DFT results

wolframite-type MgMoO4 (space group No. 13), Zr-on-Mo substitution (Zr(Mo)), 25% Zr / HSE06 / calculated largest gap near EF: 1.980 eV / calculated HOMO-LUMO energy gap ΔEHL: 1.980 eV / total spin moment per cell: 2 Bohr magnetons / largest atomic spin magnetic moment: 0.813 Bohr magnetons [measured: MgMoO4 (C2/m): optical gap 4.97 eV (the energy at which the edge's Urbach tails converge, from 100 to 500 K, by optical absorption, on a single crystal)]
Sr4SnO6 (space group R-3c), neutral Sr vacancy (6-fold site), 44-atom cell / DD-RSH-CAM / calculated largest gap near EF: 4.249 eV / calculated HOMO-LUMO energy gap ΔEHL: 0.340 eV / total spin moment per cell: 2 Bohr magnetons / largest atomic spin magnetic moment: 0.342 Bohr magnetons
CuSeO4 (space group No. 15), neutral Se vacancy (V(Se)), 36-atom cell / DSH (remark: doubtful) / calculated largest gap near EF: 3.700 eV
In2SnO5 (space group No. 63), Pb-on-In substitution (Pb(In)), 1 in 8 / r²SCAN / calculated largest gap near EF: 1.209 eV / calculated HOMO-LUMO energy gap ΔEHL: 0.000 eV
Fr2ScAgCl6 (space group No. 139), O-on-Cl substitution (O(Cl)), 1 in 18 / r2SCAN0 (remark: doubtful: the cell isn't fully relaxed) / calculated largest gap near EF: 3.485 eV / calculated HOMO-LUMO energy gap ΔEHL: 2.009 eV / total spin moment per cell: 1 Bohr magnetons / largest atomic spin magnetic moment: 0.466 Bohr magnetons
CaZnTeO5 (space group No. 15), Cd-on-Zn substitution (Cd(Zn)), 1 in 4 / DD-RSH-CAM / calculated largest gap near EF: 5.392 eV / calculated HOMO-LUMO energy gap ΔEHL: 5.392 eV
Rb2NaScBr6 (space group No. 87), I-on-Br substitution (I(Br)) (2-fold site), 1 in 30 / PBEsol / calculated largest gap near EF: 3.117 eV / calculated HOMO-LUMO energy gap ΔEHL: 3.117 eV
Cs2AgNbSe4 (space group No. 70), Ti-on-Nb substitution (Ti(Nb)), 1 in 4 / revM06 / calculated largest gap near EF: 2.566 eV / largest atomic spin magnetic moment: 0.164 Bohr magnetons
rhombohedral perovskite KNbO3, Ge-on-Nb substitution (Ge(Nb)), 1 in 7 / r²SCAN / calculated largest gap near EF: 2.417 eV / calculated HOMO-LUMO energy gap ΔEHL: 0.000 eV
orthorhombic perovskite BaTiO3, Na-on-Ti substitution (Na(Ti)), 1 in 8 / r²SCAN / calculated largest gap near EF: 2.820 eV / calculated HOMO-LUMO energy gap ΔEHL: 0.000 eV [measured: undoped BaTiO3 (tetragonal, P4mm): band gap 3.2 eV (approximate)]
In2Al3P2As3 (space group Cm), Hg substituting for Al (next to 1 As and 3 P), 1 in 15 / EV93 / calculated largest gap near EF: 1.688 eV / calculated HOMO-LUMO energy gap ΔEHL: 0.000 eV
ordered Cd0.2Zn0.8Te (space group No. 82) / OFR2 / calculated largest gap near EF: 1.282 eV / calculated HOMO-LUMO energy gap ΔEHL: 1.282 eV